{"compound": "rhombohedral Sb", "space_group": "R-3m", "method": "DFT (PBEsol)", "remark": "without LO-TO splitting", "highest phonon wavenumber at q = 0 (without LO–TO splitting) [cm-1]": 137, "experiment": "highest zone-centre phonon = 150 cm⁻¹ (at room temperature, by Raman spectroscopy, on crystalline antimony of 99.999% purity)"}
{"compound": "BaCaTi2O6", "space_group": "R3m", "method": "DFT (PBEsol)", "remark": "without LO-TO splitting", "highest phonon wavenumber at q = 0 (without LO–TO splitting) [cm-1]": 812}
{"compound": "YTaAg2Cu8", "space_group": "R3m", "method": "SevenNet-l3i5 (machine-learned potential)", "remark": "without LO-TO splitting", "highest phonon wavenumber at q = 0 (without LO–TO splitting) [cm-1]": 319}
{"compound": "Au3Cd", "space_group": "Pm-3m", "method": "DFT (PBE)", "remark": "without LO-TO splitting", "highest phonon wavenumber at q = 0 (without LO–TO splitting) [cm-1]": 132}
{"compound": "scandium tantalate (ScTaO4)", "space_group": "Pnc2", "system": "+1.6% strain along [001], no Poisson relaxation", "method": "MACE-MPA-0 (machine-learned potential)", "remark": "without LO-TO splitting", "highest phonon wavenumber at q = 0 (without LO–TO splitting) [cm-1]": 813}
{"compound": "GST124 (GeSb2Te4)", "space_group": "R3m", "method": "r2SCAN+rVV10", "remark": "without LO-TO splitting", "highest phonon wavenumber at q = 0 (without LO–TO splitting) [cm-1]": 183, "experiment": "GeSb2Te4 (alloy, R-3m): highest zone-centre phonon = 172.5 cm⁻¹ (film, Raman scattering at 633 nm)"}
{"compound": "zinc silicon nitride (ZnSiN2)", "space_group": "R-3m", "system": "under biaxial strain of -3% in the (0001) plane, other dimensions fixed", "method": "DFT (PBE)", "remark": "without LO-TO splitting", "highest phonon wavenumber at q = 0 (without LO–TO splitting) [cm-1]": 759}
{"compound": "Mn3Ni2AgP3", "space_group": "Amm2", "method": "MACE-MPA-0 (machine-learned potential)", "remark": "without LO-TO splitting", "highest phonon wavenumber at q = 0 (without LO–TO splitting) [cm-1]": 343}